HfAc<sub>2</sub>N<sub>2</sub>S<sub>2</sub> (space group I4/mmm), uniaxial strain ε = +1.5% along [001] by hybrid DFT (HSE06) => conduction-band effective mass 0.39 m₀
AuAgNa<sub>2</sub>Te<sub>2</sub> (space group P-6m2) by DFT (r2SCAN) => lattice constant a 4.702 Å, c lattice constant 8.334 Å, calculated density 6.307 g/cm3, mean nearest-neighbor separation 2.950 Å
CuRuCa<sub>2</sub>O<sub>6</sub> (space group R3) by HLE16 => net spin moment 0.3 μ_B/atom
MoAg<sub>2</sub>Br<sub>6</sub> (space group R-3), uniaxial strain ε = +1% along [11-20] by rev-vdW-DF2 => near-Fermi-level density of states (DOS, window half-width ≈ 0.2 eV) 0.521 states/eV per atom, spin polarisation in the vicinity of the Fermi level 99.87 %, largest atomic spin magnetic moment 1.775 μ_B, energy relative to the unstrained structure 0.183 meV/atom, uniaxial stress (tension positive) 0.255 GPa
RhScLiSb (space group F-43m) by PBEsol+DMFT => largest long-lived d-shell local moment in the paramagnetic state 0.025 μ_B, max. instantaneous d moment 1.125 μ_B
Ba2AsBr (space group R-3m, #166) by hybrid DFT (HSE06) (remark: doubtful: two programs disagree under PBEsol) => c lattice constant 23.70 Å
Hf4ZrN4 (space group I4/m) by DFT (r2SCAN) => elastic constant C<sub>33</sub> 412.4 GPa, elastic constant C<sub>44</sub> 116.8 GPa, Voigt-Reuss-Hill Poisson ratio ν<sub>VRH</sub> 0.275, speed of sound (longitudinal, polycrystalline) 5.766 km s⁻¹, isotropic aggregate V<sub>S</sub> 3.214 km s⁻¹, θ<sub>D</sub> from the mean sound velocity 453.3 K
NiPtTi<sub>2</sub>Si<sub>2</sub> (space group R3m) by DFT (PBEsol) => isotropic aggregate V<sub>S</sub> 3.360 km s⁻¹, θ<sub>D</sub> from the mean sound velocity 449.4 K
KBrF6 (space group R-3m) by hybrid DFT (HSE06) => calculated band gap E<sub>g</sub> 5.3 eV
PtFe<sub>2</sub>B<sub>2</sub> (space group P4/mbm) by SevenNet-0 (machine-learned potential) (remark: doubtful: it relaxed to a cell whose proportions differ from the given one's by over 8%; without LO-TO splitting) => highest-frequency Γ mode without LO–TO splitting 675 cm-1
IrBa<sub>4</sub>S<sub>6</sub> (space group R-3c) by DFT (PBEsol) => heat of formation -1.6 eV atom⁻¹
Ga<sub>2</sub>Na<sub>2</sub>S<sub>3</sub>Se (space group R3m) by rev-vdW-DF2 => near-Fermi-level density of states (DOS, window half-width ≈ 0.2 eV) 0.716 states/eV per atom
Sc<sub>4</sub>As<sub>2</sub>Se<sub>3</sub> (space group C2/m), uniaxial strain ε = +1.5% along [010] by DFT (PBEsol) => V/N 22 Å3/atom
Pd<sub>5</sub>Mo (space group Cmmm) by MACE-MPA-0 (machine-learned potential) => polycrystalline shear modulus in the Voigt-Reuss-Hill approximation 78.26 GPa, modulus of elasticity (Hill average) 205.7 GPa, Voigt-Reuss-Hill Poisson ratio ν<sub>VRH</sub> 0.314, speed of sound (longitudinal, polycrystalline) 5.044 km s⁻¹, isotropic aggregate V<sub>S</sub> 2.627 km s⁻¹, θ<sub>D</sub> from the mean sound velocity 352.3 K
C<sub>2</sub>N<sub>2</sub>Te (space group Cmce), at 4.5 gigapascals by r²SCAN+rVV10 => calculated minimum vertical band gap 3.051 eV
Sn (space group Cmcm) by optB88-vdW => calculated band gap E<sub>g</sub> 0.0 eV; vs measured: Sn (α): band gap 0.0 eV (0 K, direct)
C<sub>9</sub>H<sub>7</sub>N<sub>3</sub> (space group P-1) by DFT (r2SCAN) => conduction-band effective mass 1.72 m₀
Ga<sub>4</sub>GeSe<sub>3</sub> (space group P2/c) by DFT (PBEsol) => heat of formation -0.3 eV atom⁻¹
MnTlAgTe<sub>2</sub> (space group F222) by GAM (remark: doubtful: it includes the strain energy of another functional's geometry) => heat of formation -0.1 eV atom⁻¹
NiSe5SF2 (space group P1) by GW (G0W0@r²SCAN) (remark: doubtful: the step to a band edge, which was taken from another method's bands, may not hold here) => calculated minimum vertical band gap 1.823 eV
Mg2ZnHgSe4 (space group Cm), +1% uniaxial strain along [100] by DFT (r2SCAN) => energy relative to the unstrained structure 0.526 meV/atom, uniaxial stress (tension positive) 0.665 GPa
SbS (space group P63/mmc) by DFT (LDA) => near-Fermi-level density of states (DOS, window half-width ≈ 0.2 eV) 0.405 states/eV per atom, Fermi velocity averaged over the Fermi surface 9.441 10⁵ m/s
Al<sub>2</sub>In<sub>4</sub>P<sub>5</sub>As (space group P3m1) by DFT (PBEsol) => conduction-band effective mass 0.08 m₀
MnRbP (space group P4/nmm) by hybrid DFT (HSE06) (remark: doubtful: this method may have relaxed the cell to another structure than the given one) => largest atomic spin magnetic moment 3.879 μ_B; vs measured: ordered moment 3.87 μB (powder, for Mn, 12.5 K, neutron diffraction)